[hybrid DFT (HSE06)] S4SeZn5 in I-4, tetragonal: calculated smallest direct gap = 3.164 eV
[HSE06+D3(BJ)] ZnIn2Se4 in R3m: calculated smallest direct gap = 0.770 eV; vs experiment: ZnIn2Se4 (alloy, I-42m): smallest direct gap 1.82 eV
[hybrid DFT (HSE06)] SeSr2Te in P4/nmm, tetragonal: calculated smallest direct gap = 2.529 eV
[DD-RSH-CAM] HfMo2O8 in P-3m1, -3.6% biaxial strain in the (0001) plane, other dimensions held: calculated smallest direct gap = 6.479 eV
[hybrid DFT (HSE06)] Ca3O8Sn2Sr in Pm, monoclinic: calculated smallest direct gap = 4.505 eV
[r²SCAN0] In2Ga3As2Sb3 in R3m: calculated smallest direct gap = 0.513 eV
[DD-RSH-CAM] Cd2MgSe4Zn in Pm, monoclinic, at 1 GPa: calculated smallest direct gap = 2.676 eV
[PBEsol+D4] NS in P21/c, monoclinic (remark: doubtful: a label or description may not fit the structure that was computed): calculated smallest direct gap = 2.197 eV
[PBEsol+SOC] Ag2CdS3SeSi in Cm, monoclinic: calculated smallest direct gap = 0.823 eV
[HSEsol] CdGeIn2N4 in I-42m, tetragonal: calculated smallest direct gap = 1.266 eV
[DFT (r2SCAN)] Se2Ti in P21/c, monoclinic (remark: doubtful: the gap is so narrow that the bands may be crossed or inverted): calculated smallest direct gap = 0.331 eV; vs experiment: Se2Ti (P-3c1): band gap 0.15 eV (film, 1 layer, 10 K, ARPES)
[hybrid DFT (HSE06)] As5GaY4 in Imm2, orthorhombic: calculated smallest direct gap = 2.055 eV
[evGW@r²SCAN] Sc3InN4 in Pm-3m, at 6 GPa: calculated smallest direct gap = 1.544 eV
[PBEsol+D3(BJ)] O8SSeTe2 in Cm, monoclinic: calculated smallest direct gap = 3.059 eV
[hybrid DFT (HSE06)] As2BaMgSr in Cmc21, orthorhombic, at 1.5 GPa: calculated smallest direct gap = 1.677 eV
[TPSS] Al3BN2P2 in P-4m2, tetragonal, +1.6% biaxial strain in the (001) plane: calculated smallest direct gap = 0.716 eV
[DFT (r2SCAN)] Mg2GaPN4 in Pmn21, -0.8% biaxial strain in the (001) plane: calculated smallest direct gap = 3.229 eV
[DFT-PBEsol] 15R-CSi, +0.8% biaxial strain in the (11-20) plane: calculated smallest direct gap = 3.098 eV; vs experiment: unstrained CSi (cubic, F-43m): smallest direct gap 6.0 eV (300 K)
[HSE12] HfMg2O8SnZn2 in C2/m, monoclinic: calculated smallest direct gap = 4.935 eV
[HISS] Ca2CdSe6Zn3 in P3m1, trigonal: calculated smallest direct gap = 2.547 eV
[hybrid DFT (HSE06)] Sr4Sb2O in I4mm, +1.2% biaxial strain in the (001) plane: calculated smallest direct gap = 1.754 eV
[HISS] As4BeGe2Mg in I-4, tetragonal: calculated smallest direct gap = 1.954 eV, hole mass (harmonic mean over directions) = 0.222 m_e
[HISS] LiGaS2 in I-42d: calculated smallest direct gap = 4.770 eV; vs experiment: LiGaS2 (Pna21): band gap 4.15 eV
[HISS+SOC] AlO4V in Cmcm, orthorhombic, on the lattice of ScVO4: calculated smallest direct gap = 5.065 eV